## Cu2ZnGeS2Se2 (Pmn2_1), (110) slab, slab thickness = 10.0 Å
GGA-PBEsol results
EA: 3.98 eV

## BeTl2GeTe4 (I-42m), (001) surface, 9.8 Å film
r²SCAN results
EA: 4.66 eV

## Ti3NbIr4Co4 (Imm2)
r²SCAN results
atomic volume: 13.2 A^3/atom

## GdAlO3 perovskite, (100) slab, slab thickness = 5.3 Å
HSE12s results
IP: 6.79 eV

## Ni2AgAl3 (P3m1), Co substituting for Ni (6-fold site), 1 in 8
HSE results
DOS near EF (about ±0.4 eV): 0.341 states/eV per atom

## CuInTe2 (Pmn2_1)
r²SCAN results
lattice parameter a: 4.424 angstrom
cell length b: 8.861 angstrom
c lattice constant: 6.215 angstrom

## MgZr3Ti2 (P4/mmm)
r²SCAN results
DOS near EF (about ±0.4 eV): 1.034 states/eV per atom

## Zr3CoSi3 (C2/m), substitutional Ta on the Zr site (TaZr) (7-fold site), substituted fraction x = 1/18
HSE12s results
DOS near EF (about ±0.4 eV): 0.371 states/eV per atom

## Ta3Nb3Ga2N2 (Cm)
r2SCAN+SOC results
DOS near EF (about ±0.4 eV): 0.409 states/eV per atom

## Cs2ZnSi (Cmcm), neutral Cu interstitial, 32-atom cell
PBEsol+D3(BJ) results
total spin magnetic moment of the cell: 0.994 μB
maximum local spin moment: 0.097 μB

## BaIr2BAs (I4mm), (100) slab, slab thickness = 9.9 Å
GGA-PBEsol results
DOS near EF (about ±0.2 eV): 0.419 states/eV per atom

## CdCl2 (R-3m)
r2SCAN+D3(BJ) results
computed lowest direct bandgap: 4.316 eV
experiment: band gap = 6.4 eV (single crystal, near-normal-incidence reflectance)